Calculated properties

L12 TaRh3, antimony incorporated on the rhodium sublattice, substituted fraction x = 1/24; r2SCAN; lattice parameter a 3.883 Å; average distance from the dopant site to its 12 nearest neighbors 2.800 Å; change in cell volume per atom 1.469 %
orthorhombic AgAlO2, gallium incorporated on the silver sublattice, Ga doping level: 12.5%; r2SCAN; calculated max. energy gap near E_F 1.310 eV; calculated E_LUMO − E_HOMO 1.310 eV [experimental value: undoped AgAlO2 (Pna21): band gap 2.83 eV]
ZrMo2Se6 (P-31c, #163); rev-vdW-DF2; heat of formation -0.7 eV/atom
awaruite (Ni3Fe), platinum incorporated on the iron sublattice, substituted fraction x = 1/8; PBEsol+DMFT; largest long-lived d-shell local moment in the paramagnetic state 2.608 μB; largest instantaneous d-shell moment m_inst 2.800 μB
HfZr3N4 (P4/mmm), (110) surface, 11.4 Å film; HSE06 (remark: doubtful: it includes the strain energy of another functional's geometry); E_surf 1.5 J m⁻²
Sc5Sb4Bi (Immm, #71), tin incorporated on the antimony sublattice (site 2 of 2), Sn doping level: 12.5%; PBEsol; DOS near E_F (about ±0.4 eV) 0.278 states/eV per atom
Cu2SnBr6, neutral copper-on-tin antisite in a sheet, 36-atom host supercell, chemical potentials taken from the elemental phases; HSE06 (remark: doubtful: it includes the strain energy of another functional's geometry); ΔE_f 3.3 eV
NiAgCu2 (R-3m), (11-20) surface, 3.9 Å film; r2SCAN; E_surf 1.5 J m⁻²
Sc2FeAu (P4/mmm, #123), neutral iron-site vacancy, 32-atom host supercell, chemical potentials taken from the elemental phases; r2SCAN; ΔE_f 0.3 eV
(110)-oriented anatase HfO2 surface (I4_1/amd, #141), 8.4 Å slab; PET-MAD-S 1.6 (machine-learned potential); E_surf 1.9 J m⁻²
(10-10)-oriented RbFeMo2O8 surface (P-3, #147), 14.8 Å slab; PBEsol (remark: not the ground state); largest atomic spin magnetic moment 3.875 μB
Ta3AsP2 (P-6m2), S substituting for P, 1 in 8; AM05; DOS near E_F (about ±0.4 eV) 0.193 states/eV per atom